{"formula": "LiAsO3", "sg": "C2/c", "xc": "r²SCAN", "cell volume per atom [Å³ per atom]": 12, "observed": "volume = 11.80 Å³/atom (diffraction)"}
{"formula": "Mg2PbSiP4", "sg": "I-4", "xc": "AMSET without the carriers' screening of phonons (r2SCAN's bands fitted to HSE06's, with spin-orbit coupling)", "ratio of POP to total scattering rate for electrons in the pristine crystal at T = 900 K [%]": 98, "AMSET n-type PF_best/PF_worst at 900 K and the optimal doping for the best axis": 1.1, "AMSET power factor at 900 K and optimal electron doping along the most favourable axis [μW/(cm K²)]": 10.3, "electrical conductivity at an electron concentration of 10¹⁹ cm⁻³ and 900 K (AMSET) [S/cm]": 46, "electron drift mobility μ computed using AMSET at a carrier density of 10¹⁹ cm⁻³ and 900 K [cm² V⁻¹ s⁻¹]": 29}